DFT results

Stillinger-Weber (force field) run on Zn3CdTeSe3 (No. 160) finished: volume = 25.4 Å³ per atom
DFT (r2SCAN) run on ScGaAlInO6 (No. 146) finished: volume = 10.6 Å³ per atom
DFT (PBEsol) run on Hf3SnGe2Si2O16 (C2) finished: volume = 10.0 Å³ per atom
PET-OMAD-S (machine-learned potential) run on InP finished: volume = 25.4 Å³ per atom; vs expt.: volume 25.03 Å³/atom (diffraction)
DFT (PBE) run on anti-Ruddlesden-Popper Ca4Sb2O (No. 139) finished: volume = 26.0 Å³ per atom; vs expt.: volume 25.53 Å³/atom (diffraction)
DFT (PBEsol) run on HgZnSnSe2S2 (No. 5) finished: volume = 25.2 Å³ per atom
DFT (PBE) run on ZnCd3Te4 (No. 215) finished: volume = 34.1 Å³ per atom
DFT (PBEsol) run on Al2GaF9 (No. 164) finished: volume = 12.3 Å³ per atom
SevenNet-0 (machine-learned potential) run on Cs2TiPCl (No. 187) finished: volume = 37.6 Å³ per atom
SevenNet-l3i5 (machine-learned potential) run on MgF2 (Pa-3) finished: volume = 10.5 Å³ per atom; vs expt.: MgF2 (P42/mnm): volume 10.88 Å³/atom (diffraction)
SevenNet-l3i5 (machine-learned potential) run on GaAl4Sb5 (No. 44) finished: volume = 30.2 Å³ per atom
DFT (PBEsol) run on RuO2 (P42/mnm) finished: volume = 10.3 Å³ per atom; vs expt.: volume 10.46 Å³/atom (diffraction)
DFT (PBE) run on baddeleyite-type TiO2 finished: volume = 10.0 Å³ per atom; vs expt.: volume 8.68 Å³/atom (diffraction)
PET-OMAD-S (machine-learned potential) run on Zn2SnSiN4 (Pc) finished: volume = 11.8 Å³ per atom
PET-OMat-S (machine-learned potential) run on KPbP (No. 74) finished: volume = 28.9 Å³ per atom
PET-OMat-S (machine-learned potential) run on ThFeB4 (No. 65) finished: volume = 10.4 Å³ per atom
DFT (PBEsol) run on ZnGa2S4 (No. 121) finished: volume = 20.3 Å³ per atom
DFT (PBE) run on MgZnO2 (P3m1) finished: volume = 12.3 Å³ per atom
PBE+D3 run on MgZn2Cd3O6 (No. 8) finished: volume = 14.4 Å³ per atom
DFT (PBEsol) run on TiAlN2 (P3m1) finished: volume = 11.3 Å³ per atom
MACE-MPA-0 (machine-learned potential) run on ZrHf2TiO8 (No. 2) finished: volume = 12.4 Å³ per atom
DFT (PBE) run on InGa4P3As2 (R3m) finished: volume = 23.1 Å³ per atom
DFT (LDA) run on Nb4N3 (No. 69) finished: volume = 11.5 Å³ per atom
PBEsol+D3(BJ) run on Ga2TeSe (No. 156) finished: volume = 25.5 Å³ per atom